At the AM05 level, wurtzite silicon carbide (biaxial ε_∥ = +1.2%, (10-10) plane) shows a V/N of 10.7 Å³ per atom. Experimentally, unstrained SiC (P63mc) has a volume of 10.34 Å³/atom (diffraction).
According to DFT (PBE), K2Nb2O3Se3 [R3m] has a V/N of 19.2 Å³ per atom.
According to DFT (PBEsol), Ru2CoPtSi8 [No. 166] has a V/N of 14.6 Å³ per atom.
According to DFT (PBEsol), Sb2RuAlO6 [C2/m] (at 6 GPa) has a V/N of 11.2 Å³ per atom.
At the PET-OMAD-S (machine-learned potential) level, indium(I) sulfide [No. 224] shows a V/N of 36.7 Å³ per atom.
According to DFT (r2SCAN), Ru3Ir [No. 25] (biaxial ε_∥ = +1.5%, (010) plane) has a V/N of 14.0 Å³ per atom.
According to PET-OMAD-S+D3(BJ) (machine-learned potential), Cu3VSe2S2 [No. 35] (biaxial ε_∥ = +1.2%, (010) plane) has a V/N of 18.9 Å³ per atom.
At the MACE-MPA-0 (machine-learned potential) level, Ir2Hg2O7 [No. 227] shows a V/N of 12.7 Å³ per atom.
According to DFT (PBEsol), CuCoAl2 [No. 225] has a V/N of 12.0 Å³ per atom.
At the DFT (PBEsol) level, K3ClBr2 [No. 187] (P-6m2 site ordering, fraction of unlike pairs = 19%) shows a V/N of 33.7 Å³ per atom.
According to PET-MAD-S 1.6 (machine-learned potential), SnSi3CGe3 [Cm] has a V/N of 19.5 Å³ per atom.
At the PET-MAD-S 1.6 (machine-learned potential) level, Ga4Al3P3As4 [No. 160] shows a V/N of 21.8 Å³ per atom.